With MACE-MPA-0+D3(BJ) (machine-learned potential), we obtain for O3 Sr1 Zr1 (P4/mbm, No. 127) a Voigt–Reuss–Hill shear modulus of 89.80 GPa, a polycrystalline Young's modulus (Hill) of 224.5 GPa, a C11 of 231.0 GPa, a C12 of 88.84 GPa, a C13 of 95.49 GPa and a C33 of 351.7 GPa. When O3 Sr1 Zr1 (perovskite, Pnma) is measured, the Young's modulus is 170 GPa.
With DFT (PBEsol), we obtain for the (010) facet of Cd1 O3 Pd1 (Cc, No. 9) (21.3 Å thick film) an E_vac − E_F of 6.22 eV.
Calculations on the (110) facet of Co1 Mn2 Ni1 (P4/mmm, No. 123) (6.1 Å thick film) with DFT (PBEsol) yield an average nearest-neighbour interatomic distance of 2.397 Å, a z_max − z_min of the slab's atomic positions of 4.082 Å and a min. internuclear distance of 2.317 Å.
Calculations on the (110) facet of B2 PdCu (10.7 Å thick film) with EAM (force field) yield an E_surf of 1.55 J/m^2.
With DFT-LDA, we obtain for Be4 La2 O10 Sc1 Y1 (P1, No. 1) (remark: doubtful) a harmonic mean of the directional hole effective masses of 1.354 mₑ.
Calculations on Pt2Si (P-62m) with PET-OMat-S (machine-learned potential) yield a V/N of 14.9 Å³ per atom. Measurements on Pt2Si (I4/mmm) find a volume of 15.49 Å³/atom (diffraction).
Calculations on the (110) surface of B2 YAu (Pm-3m) (10.2 Å film) with DFT (PBE) yield an E_surf of 0.93 J/m^2.
Calculations on Be1 Ni2 Ti1 (P4/mmm, No. 123) with DFT (PBEsol) yield a lattice parameter a of 2.597 Å and a lattice parameter c of 6.334 Å.
Calculations on Sn substituting for Ga in Al1 Ga1 In2 O6 (R3, No. 146) (1 out of 4) with DFT (PBE) yield a lattice parameter a of 5.314 Å, a lattice parameter c of 13.91 Å, a mean distance between the dopant and its 6 nearest neighbours of 2.115 Å and an atomic volume change ΔΩ/Ω_0 of 2.749 %.
Calculations on the (11-20) facet of Ir1 Ru1 (P-6m2, No. 187) (9.6 Å thick film) with DFT (PBE) yield an average nearest-neighbour interatomic distance of 2.610 Å, a z_max − z_min of the slab's atomic positions of 7.953 Å and a min. internuclear distance of 2.584 Å.
With PET-OMat-S (machine-learned potential), we obtain for a neutral Ta-on-Nb antisite defect (site 2 of 2) in C4 Nb3 Ta1 (P-6m2, No. 187) (relative to the pure elements, supercell of 32 atoms) a defect formation enthalpy ΔH_f of -0.15 eV.
With DFT (r2SCAN), we obtain for Na3 S1 Sb1 Se3 (R3m, No. 160) an average high-frequency dielectric constant of 4.966 and an isotropically averaged refractive index n(λ → ∞) of 2.229.